Calculated properties

With DFT-HSE06, we obtain for Ag$_2$GeS$_2$Te (space group Cmc2$_1$) (under +3% shear between [010] and [001]) a computed smallest direct gap of 1.412 eV, an energy relative to the unstrained cell of 1.125 meV/atom and a shear stress of 0.470 GPa.

With revM11, we obtain for SnSi$_3$ (space group P-4m2) (uniaxial strain ε = +1.5% along [100]) a computed smallest direct gap of 4.726 eV.

Calculations on Ga$_5$In$_2$Sb$_7$ (space group R3m) with DFT-HSE06 yield a computed smallest direct gap of 0.289 eV.

With r2SCAN+SOC, we obtain for KCsH$_2$S$_2$ (space group Pm) ((100)-plane biaxial strain: -1%) a computed smallest direct gap of 3.517 eV.

Calculations on Ge$_2$S$_3$ (space group R-3) (uniaxial strain ε = -1% along [0001]) with DFT-r2SCAN yield a computed smallest direct gap of 0.626 eV.

With vdW-DF, we obtain for GaInSSe (space group P6$_3$mc) (under +2.25% shear between [1-100] and [0001]) a computed smallest direct gap of 0.492 eV.

Experimentally, AlAs (phase not stated) at ambient pressure has a smallest direct gap of 3.13 eV (4 K). With HSE03, we obtain for WZ aluminum arsenide (2 GPa) a computed smallest direct gap of 2.438 eV.

Calculations on GaAuI$_4$ (space group I-4) with M06-SX yield a computed smallest direct gap of 3.156 eV.

Calculations on NaLuO2 (space group P63/mmc) (at 2 GPa) with DFT-r2SCAN yield a computed smallest direct gap of 4.223 eV.

Calculations on Au$_2$RbCs$_3$P$_2$ (space group Pm) with DD-r2SCANH yield a computed smallest direct gap of 1.819 eV.

Calculations on Al$_2$In$_4$AsSb$_5$ (space group P3m1) with HISS yield a computed smallest direct gap of 0.575 eV and a hole mass (harmonic mean over directions) of 0.148 m_e.

With SCAN0, we obtain for K$_2$S$_2$O$_5$ (space group P2$_1$/m) ((001)-plane biaxial strain: -2.25%) a computed smallest direct gap of 5.973 eV.

Calculations on CdMg$_2$O$_3$ (space group I4/mmm) with DFT-HSE06 yield a computed smallest direct gap of 4.078 eV.

Calculations on InTl$_2$ScCl$_6$ (space group R3) with LC-ωPBE yield a computed smallest direct gap of 8.577 eV.

With WC, we obtain for Zn$_3$CaSe$_4$ (space group Pm) a computed smallest direct gap of 1.143 eV.

With DFT-HSE06, we obtain for AgTeO (space group P1) ((001)-plane biaxial strain: -2%) a computed smallest direct gap of 1.803 eV.

Calculations on K$_3$SbSe$_3$ (space group R3m) (constrained to the K$_3$SbTe$_3$ lattice) with DFT-r2SCAN yield a computed smallest direct gap of 2.474 eV.

With DFT (LDA), we obtain for RhAlLi$_2$O$_4$ (space group P2/m) a computed smallest direct gap of 1.483 eV.

When unstrained Si (Fd-3m) is measured, the smallest direct gap is 3.5 eV (298 K, at zone centre). Calculations on hexagonal diamond Si (space group P63/mmc) (-1.5% biaxial strain in the (10-10) plane) with B3LYP yield a computed smallest direct gap of 2.137 eV.

Calculations on Sn2GeS3Se3 (space group P3m1) with HSE06+D3(BJ) yield a computed smallest direct gap of 1.383 eV, a hole mass (harmonic mean over directions) of 0.526 m_e, a shear modulus (Hill average) of 25.63 GPa, a Young's modulus (Hill average) of 64.10 GPa, an elastic constant C11 of 134.4 GPa and an elastic constant C12 of 42.31 GPa.

Calculations on SnAg$_2$BeS$_4$ (space group I-42m) with TPSS yield a computed smallest direct gap of 0.576 eV.

With DFT-HSE06, we obtain for Li$_3$BrICl (space group Cc) ((100)-plane biaxial strain: +0.75%) a computed smallest direct gap of 5.474 eV.

Calculations on BAl$_3$P$_3$As (space group Pmm2) with DFT-HSE06 yield a computed smallest direct gap of 1.561 eV and a hole mass (harmonic mean over directions) of 0.325 m_e.

Calculations on SnKH (space group P2$_1$/m) with DFT-HSE06 yield a computed smallest direct gap of 0.848 eV.

Calculations on Cd$_2$MgSbClI$_2$ (space group Pm) with DD-r2SCANH yield a computed smallest direct gap of 2.077 eV.

With WC, we obtain for AlInSc$_2$N$_4$ (space group R-3m) ((0001)-plane biaxial strain: +1.5%) a computed smallest direct gap of 2.110 eV.

Calculations on Mg$_3$SSe$_2$ (space group Immm) (2.5 GPa) with GLLB-SC yield a computed smallest direct gap of 4.282 eV.

Calculations on KSc2BiO6 (space group R3) (at 8 GPa) with WC yield a computed smallest direct gap of 1.481 eV.

Experiment gives unstrained SiO2 (P42/mnm) an optical gap of 8.75 eV (single crystal, 290 K, optical absorption threshold). With evGW@r2SCAN, we obtain for beta-cristobalite silicon dioxide (space group I-42d) ((110)-plane biaxial strain: +3%) a computed smallest direct gap of 9.856 eV.

With DFT-HSE06, we obtain for AlGaScN$_3$ (space group P3m1) a computed smallest direct gap of 3.266 eV.

Experimentally, unstrained AgAlSe2 (chalcopyrite, I-42d) has a band gap of 2.55 eV. Calculations on AgAlSe2 (space group P3m1) (+1.5% uniaxial strain along [1-100]) with DD-RSH-CAM yield a computed smallest direct gap of 2.025 eV.

With DFT-r2SCAN, we obtain for AlGa$_2$As$_3$ (space group P3m1) (+3.6% biaxial (0001) strain at constant perpendicular cell length) a computed smallest direct gap of 0.624 eV.